Calculated properties

Zr3Ir2PdGaAl2 in Amm2, at the lattice parameters of Ti3Ir2PdGaAl2 by r²SCAN -> density of electronic states g(E) within roughly 0.2 eV on either side of the Fermi level 0.280 states/eV per atom
manganese titanium vanadium oxide MnTiVO4 in Cm, (010) biaxial strain, ε∥ = +1.6%, ε⊥ = 0 by PBEsol (remark: doubtful: the average over energy may be far from the value at the Fermi level itself, and can even change the other way) -> density of electronic states g(E) within roughly 0.2 eV on either side of the Fermi level 0.354 states/eV per atom
Mn-Pt-Au compound MnPtAu2 in P4/mmm by r²SCAN (remark: not the ground state) -> density of electronic states g(E) within roughly 0.2 eV on either side of the Fermi level 0.178 states/eV per atom, mean Fermi speed 8.441 10⁵ m/s, DOS spin polarization near EF -4.04 %, maximum local spin moment 4.448 Bohr magnetons, element-resolved orbital moment for the most magnetic element 0.017 Bohr magnetons
ZnSiSe in P3m1, at p = 1 GPa by HSE06 -> density of electronic states g(E) within roughly 0.2 eV on either side of the Fermi level 0.249 states/eV per atom, mean Fermi speed 10.06 10⁵ m/s
Mg-Ir-Pb compound MgIr2Pb2 in Pmmn by PBEsol -> density of electronic states g(E) within roughly 0.2 eV on either side of the Fermi level 0.449 states/eV per atom, G_VRH 41.95 GPa, modulus of elasticity (Hill average) 112.5 GPa, Poisson's ratio (Voigt–Reuss–Hill average) 0.341, polycrystalline longitudinal elastic wave velocity vl 3.580 km/s, transverse acoustic velocity vT in polycrystalline form 1.757 km/s
cesium gallium chloride CsGaCl3 in Pm-3m by r²SCAN -> density of electronic states g(E) within roughly 0.2 eV on either side of the Fermi level 0.166 states/eV per atom
L12 Fe3Ga, -1% uniaxial strain parallel to [110] by OFR2 -> density of electronic states g(E) within roughly 0.2 eV on either side of the Fermi level 0.446 states/eV per atom, mean Fermi speed 3.000 10⁵ m/s, DOS spin polarization near EF -31.98 %, maximum local spin moment 2.400 Bohr magnetons, energy relative to the unstrained structure 0.918 meV/atom, σ (uniaxial, tension positive) -1.787 GPa [expt.: unstrained Fe3Ga (Fm-3m): ordered moment 2.5 μB (for Fe)]
Fe-Pt-Al compound FePtAl2 in P4/mmm by r2SCAN-L -> density of electronic states g(E) within roughly 0.2 eV on either side of the Fermi level 0.217 states/eV per atom, mean Fermi speed 5.834 10⁵ m/s